Simulation summary

When Fe2NaO4 (space group P2/m) is calculated with r2SCAN+U, the volume is 11.7 Å³ per atom.
When U2ThCO4 (space group R-3m) is calculated with r2SCAN, the volume is 14.8 Å³ per atom.
We ran r2SCAN on CaCu2In (space group Fm-3m) and found that its volume is 18.3 Å³ per atom.
We ran r2SCAN+rVV10 on HgDy3C (space group Pm-3m) and found that its volume is 22.9 Å³ per atom.
When V3BrCl5 (space group P31m) is calculated with r2SCAN, the volume is 23.4 Å³ per atom.
When La2VTe4 (space group Pbam) is calculated with PBE, the volume is 32.4 Å³ per atom.
We ran r2SCAN+rVV10 on Zn2SrP2 (space group P-3m1) and found that its volume is 20.2 Å³ per atom.
We ran r2SCAN+rVV10 on Ni3NaO6 (space group C2/m) and found that its volume is 11.2 Å³ per atom.
When ThCr2Si2-type Co2PrSi2 is calculated with PBE, the volume is 15.8 Å³ per atom.
When Pt2PbO6 (space group Pmn21) (no spin) is calculated with r2SCAN, the volume is 13.0 Å³ per atom.
We ran HSE06 on PbHfO3 (space group Imma) and found that its volume is 13.9 Å³ per atom. When PbHfO3 (Pbam) is measured, the volume is 14.10 Å³/atom (100 K, diffraction).
We ran PBE on CdCs3Br5 (space group I4/mcm) and found that its volume is 43.8 Å³ per atom. As measured, it has a volume of 40.29 Å³/atom (diffraction).